Computed values

We ran N12 on tetragonal HfGeP (space group P4/nmm) and found that its density of electronic states g(E) within roughly 0.2 eV on either side of the Fermi level is 0.298 states/eV per atom. When Co2FeSi (space group Fm-3m) is calculated with SCAN, the density of electronic states g(E) within roughly 0.2 eV on either side of the Fermi level is 0.204 states/eV per atom, the avg. Fermi velocity v_F is 7.949 10⁵ m/s, the spin polarization around the Fermi energy is 39.66 % and the maximum local spin moment is 3.083 μ_B. Experiment gives Co2FeSi (Fm-3m) an ordered moment of 2.6 μB (L2_1 full Heusler, for Fe, 300 K, XMCD at L2).